Calculated properties

compound & symmetry & case & experimental value & functional & remark & result \\
\hline
tetragonal Ba2MgF6 & I4/mmm, #139 & (1 0 0) facet, 6.0 Å thick film & - & HSE & - & mean distance to the nearest neighbour 2.195 Å; distance between the film's outermost nuclei 5.937 Å; shortest distance between two atoms 1.906 Å \\
orthorhombic Al2BAs3 & Imm2, #44 & neutral native B interstitial, 30-atom simulation cell, with respect to the elemental phases & - & r2SCAN+D3(BJ) & doubtful: it includes the strain energy of another functional's geometry & formation energy 2.23 eV \\
Nb3Ir & Pm-3n & Rh substituting for Nb, 1 in 24 & - & r²SCAN & - & density of states within about 0.4 eV of the Fermi level 0.706 states/eV per atom \\
triclinic ordered Y3GeSe1.5S0.5 & P-1, #2 & neutral Y vacancy defect (next to 1 Ge, 2 S and 3 Se), periodic cell with 36 atoms & - & GGA-PBEsol & - & density of states within about 0.4 eV of the Fermi level 0.249 states/eV per atom \\
monoclinic In3SbTe6 & P21/m, #11 & Sn dopant on a Sb site, 1 out of 4 & - & HSE06+D3(BJ) & - & substitution energy -0.26 eV \\
trigonal RbSnInCl6 & P312, #149 & (11-20) facet, 10.6 Å thick film & - & GGA-PBEsol & - & calculated smallest direct gap 2.959 eV \\
rhombohedral Co2Pd2Ni & R3m, #160 & (11-20) facet, 5.2 Å thick film & - & HSE12s & doubtful: the run may have ended in a false, metastable or unconverged electronic or spin state & magnetic moment 1.12 μB/atom \\
tetragonal Ti2TaRh3 & P4/mmm, #123 & (1 1 0) facet, 8.2 Å thick film & - & GGA-PBEsol & - & surface energy 2.35 J/m2 \\
trigonal HfTaS2Te2 & P3m1, #156 & neutral S vacancy defect (next to 3 Ta), periodic cell with 24 atoms & - & r2SCAN+D3(BJ) & - & mean outward shift of the defect site's first shell of neighbours 0.463 Å; largest shift of a host atom 0.498 Å \\
trigonal CsGeBiBr6 & P312, #149 & - & - & HSE & doubtful: it includes the strain energy of another functional's geometry & formation energy -1.05 eV/atom \\
FeCoZn & - & (110)-oriented film, ≈10 Å thick, Co → Ni substitution at the outermost Co sites & - & HSE & doubtful & work function 4.64 eV \\
Zr6IrSb2 & P31m & neutral Zr interstitial, 27-atom cell & - & r²SCAN & - & largest shift of a host atom 0.922 Å \\
orthorhombic Ti2Si3 & Fmmm, #69 & Sb dopant on a Si site (site 1 of 2), 1 out of 18 & - & r2SCAN+SOC & - & density of states within about 0.4 eV of the Fermi level 0.372 states/eV per atom \\
wurtz-stannite Ag2CdSiS4 & - & - & a = 7.957 Å (single crystal, 294 K, single-crystal X-ray diffraction, on the paper's own axes) & HSE & - & lattice constant a 7.696 Å; lattice constant b 7.077 Å; lattice constant c 6.613 Å \\
orthorhombic Ga2AlP2As & Pmm2, #25 & neutral Ga vacancy defect (site 4 of 4), 24-atom simulation cell, with respect to the elemental phases & - & GGA-PBEsol & - & formation energy 4.38 eV \\
pyrite-type GeN2 & Pa-3, #205 & (1 1 0) facet, 5.0 Å thick film & - & MS-B86bl & - & work function 4.90 eV \\
tetragonal In4SnTe5 & I4/mmm, #139 & - & - & r²SCAN & - & formation energy -0.35 eV/atom \\
monoclinic ordered CdS0.2Te0.8 & Cm, #8 & - & - & HSE & - & calculated widest gap near the Fermi level 1.398 eV; calculated gap between filled and empty levels 1.398 eV \\
alpha-NiMoO4 & C2/m & H substituting for O (site 5 of 5), 1 in 16 & - & r2SCAN+rVV10 & - & net spin moment of the cell 7 μB; largest spin moment on one atom 1.647 μB \\
chalcopyrite In0.5Ga0.5Sb & - & Zn dopant on an In site, 1 out of 8 & - & r²SCAN & - & substitution energy 0.48 eV \\
orthorhombic MnCo3Ga2 & Cmmm, #65 & - & - & r²SCAN & - & density of states within about 0.4 eV of the Fermi level 0.675 states/eV per atom; spin polarisation near the Fermi level -6.75 %; largest spin moment on one atom 3.361 μB \\
rhombohedral AuCuF6 & R-3, #148 & - & - & GGA-PBEsol & without LO-TO splitting & highest zone-center phonon 554 cm-1 \\
Ti6RuAlC4 & P-6m2 & - & - & optB88-vdW & - & density of states within about 0.4 eV of the Fermi level 0.399 states/eV per atom \\
monoclinic V2MnSn5Si & C2, #5 & - & - & r²SCAN & doubtful & magnetic moment 0.12 μB/atom \\
Fe2CoNi3 & P-3m1 & (10-10) surface, 4.3 Å film & - & HSE & doubtful: the cells may be in different spin or electronic states, so their differences needn't come from the stated change & density of states within about 0.2 eV of the Fermi level 0.296 states/eV per atom; spin polarisation near the Fermi level -20.89 %; largest spin moment on one atom 3.276 μB \\
InSnSe3 & P-31m & sheet, 2 layers & - & HSE06+D3 & - & ionization potential 6.07 eV \\
Ba2AlBiO6 & Fm-3m & - & - & SevenNet-l3i5 (machine-learned potential) & - & volume 14.1 Å³/atom \\
trigonal Au3In3BiSb2 & P3m1, #156 & (11-20) facet, 9.3 Å thick film & - & MS-B86bl & doubtful: it includes the strain energy of another functional's geometry & surface energy 0.43 J/m2 \\
Y2Sn3Sb & I41/amd & - & - & HSE12s & - & density of states within about 0.4 eV of the Fermi level 0.316 states/eV per atom \\
Au2SnSb & R-3m & (11-20) surface, 4.1 Å film & - & r²SCAN & - & mean distance to the nearest neighbour 2.708 Å; distance between the film's outermost nuclei 2.560 Å; shortest distance between two atoms 2.701 Å \\
SiTe & C2 & sheet, 3 layers & - & r2SCAN+D3(BJ) & - & cleavage energy 0.26 J/m2 \\
tetragonal RbClF & I4/mmm, #139 & (1 0 0) facet, 7.9 Å thick film & - & GGA-PBEsol & - & electron affinity 3.09 eV \\